DFT results

formula, space group, system, method, result, measured
3C-AlN, -, at 3 GPa, GW (G0W0@LDA), calculated direct band gap 6.012 eV, "AlN (F-43m): smallest direct gap = 5.93 eV (film, spectroscopic ellipsometry)"
ordered In₀.₇₅Al₀.₂₅N, "Pm, #6", -, GGA-PBEsol, Hill shear modulus 64.63 GPa; Hill Young's modulus EH 169.4 GPa; Poisson's ratio (Voigt–Reuss–Hill average) 0.310; Vickers hardness (empirical model) 9.759 GPa; polycrystalline longitudinal elastic wave velocity vl 6.110 km s⁻¹, -